Simulation summary

GGA-PBEsol predicts that AgLaOS (P3m1) (+2.4% uniaxial strain along [1-100]) has an energy relative to the unstrained structure of 1.440 meV/atom and a uniaxial stress (+ tensile, − compressive) of 1.010 GPa.

GGA-PBE predicts that MnRuSn2Zn3 (Pnma) has a formation energy per atom of -0.05 eV/atom.

GGA-PBEsol predicts that Ge6NbTa2 (C222) has a formation energy per atom of -0.36 eV/atom.

MACE-MPA-0 (machine-learned potential) predicts that Mn3O6Te (R-3) (-0.5% uniaxial strain along [11-20]) has an energy relative to the unstrained structure of 0.136 meV/atom and a uniaxial stress (+ tensile, − compressive) of -0.683 GPa.

GGA-PBEsol predicts that Mo2Ti (Fmmm) (+1.5% biaxial strain in the (010) plane, other dimensions held) has an electronic density of states near the Fermi level (within about 0.2 eV) of 1.071 states/eV per atom, an avg. Fermi velocity vF of 4.461 10⁵ m/s, an energy relative to the unstrained structure of 9.525 meV/atom and an average of the two in-plane principal stresses (tension taken as positive) of 6.893 GPa.

PET-OMat-S (machine-learned potential) predicts that CuAu-type As2GaIn has a bulk modulus of 52 GPa.

DFT-LDA predicts that yavapaiite-type BaMoO8P2 (remark: doubtful) has an electronic density of states near the Fermi level (within about 0.4 eV) of 0.258 states/eV per atom and a spin polarisation of the electronic states near the Fermi level of 88.75 %.

HSE03 gives O4TiV (Imm2) a largest on-site spin moment of 0.811 μ_B.

GGA-PBEsol predicts that HfO4Ti (Pmma) (Pmma order with 100% unlike pairs) has a volume per atom of 18.5 Å^3/atom.

GGA-PBEsol predicts that V6AlSiC4 (P-6m2) has a volume per atom of 10.5 Å^3/atom.

revPBE predicts that a sheet of Nb2MoWS8 has a work function φ of 5.96 eV.

HSE06@PBE predicts that SiGe5N8 (Pm) (-1% uniaxial strain along [010]) has a calculated min. direct gap of 4.053 eV.

Experimentally, TiAg (P4/mmm) has a volume of 17.17 Å³/atom (diffraction). EAM (force field) predicts that TiAg (Pm-3m) has a volume per atom of 17.9 Å^3/atom.

PBE+D3 gives Hg-1223 (Ba2Ca2Cu3HgO8) (+1% biaxial strain in the (001) plane) (remark: doubtful: the average over energy may be far from the value at the Fermi level itself, and can even change the other way) an electronic density of states near the Fermi level (within about 0.4 eV) of 0.151 states/eV per atom.

B3LYP gives SeTeW (Amm2) (remark: doubtful: it includes the strain energy of another functional's geometry) a relative energy E_rel (reference: Pnnm ordering) of 28.94 meV/atom.

GGA-PBEsol predicts that a sheet of Hf2ZrS3Se3 has an ionization energy of 5.92 eV.